Simulation summary

MgB2GeO6 (space group R-3); evGW0@r2SCAN; calculated direct band gap: 8.067 eV
rhombohedral CaYSeS (space group R3m), +2.4% shear strain between [0001] and [1-100]; DFT (PBEsol); near-Fermi-level density of states (DOS, window half-width ≈ 0.2 eV): 0.343 states/eV per atom; average Fermi velocity: 6.345 10⁵ m/s; ΔE vs. the undeformed cell: 2.613 meV per atom; shear component of the stress tensor: 1.566 GPa
LaScO3 (space group P-6m2), on the lattice of LaYO3; HSE06 hybrid DFT; calculated band gap: 2.9 eV [observed: unstrained LaScO3 (Pnma): band gap 6.0 eV (onset of optical conductivity)]
Be3ZnSe4 (space group P-43m), at 5 GPa; LAK; calculated direct band gap: 3.446 eV